formula	symmetry	method	remark	static dielectric constant	expt.
orthorhombic yttrium monoaluminate (YAlO₃)	Pnma	RPBE	-	19.6	static permittivity 16 (300 K, at 10 GHz)
TbMnO3	Pnma	r2SCAN+D4, with HSE06's ε∞	-	17.1	static permittivity 16.27 (single crystal, along a, 300 K, infrared reflectivity)
monoclinic gallium sesquioxide	-	r2SCAN+D4	-	10.9	static permittivity 10 (approximate)
CuSO4	Pnma	RPBE	it relaxed far from the starting structure	10.5	static permittivity 10.3 (293 K, anhydrous)
barite-type perchlorate of potash	-	r²SCAN	-	5.8	static permittivity 5.9 (298 K, at 2 MHz)
β-lithium metagallate	-	r2SCAN0	-	6.3	static permittivity 8.5 (for longitudinal-wave transducer element)
kyawthuite (BiSbO4)	C2/c	PBE0	-	18.5	static permittivity 20.1 (powder, dielectric measurement at 1 MHz)
KF	Fm-3m	HSE06+D3	-	5.2	static permittivity 5.46 (tabulated)
zabuyelite (dilithium carbonate)	-	r²SCAN	-	5.2	static permittivity 4.9 (monoclinic, at 166 kHz)
BaLa2ZnO5	I4/mcm	B3LYP	-	39.6	static permittivity 20.3 (ceramic, at microwave frequency)
grossular (Al₂Ca₃Si₃O₁₂)	-	r²SCAN	-	8.6	static permittivity 8.53 (grossular, 298 K)
orthorhombic beryllium aluminium oxide (BeAl₂O₄)	Pnma	revPBE	-	9.9	static permittivity 8.93 (chrysoberyl)